Compound & Space group & Case & Functional & Volume [Å³ per atom] & experiment \\
\hline
2H-silicon carbide & #186 & started as wurtzite & non-SCC DFTB (tight binding) & 10.6 & volume 10.34 Å³/atom (diffraction) \\
SrSiNbVO₈ & #143 & - & r2SCAN & 14.0 & - \\
VCuAl & #129 & - & BEEF-vdW & 13.7 & - \\
gold (Au) & #191 & - & r2SCAN & 18.8 & Au (Fm-3m): volume 16.88 Å³/atom (293 K, diffraction) \\
silica (SiO₂) & #40 & at 4 GPa & non-SCC DFTB (tight binding) & 12.4 & SiO2 (P3121) at ambient pressure: volume 12.56 Å³/atom (diffraction) \\
CdZrO3 & Pnma & at 5 GPa & vdW-DF2 & 13.2 & - \\
SrCa₂YTe₄ & #10 & - & PBEsol & 31.1 & - \\
Zn2InAs2 & I4/mmm & - & PBEsol & 20.4 & - \\
Ce₂S₂Te & #139 & - & PBEsol & 26.5 & - \\
Zn₇Cu & #69 & - & r2SCAN+rVV10 & 13.6 & - \\
lutetium tantalate (LuTaO₄) & #36 & +2% uniaxial strain along [001] & PET-MAD-S 1.6+D3(BJ) (machine-learned potential) & 12.9 & unstrained LuTaO4 (P2/c): volume 11.92 Å³/atom (diffraction) \\
Rh₃Ga & #139 & - & PBEsol & 13.7 & - \\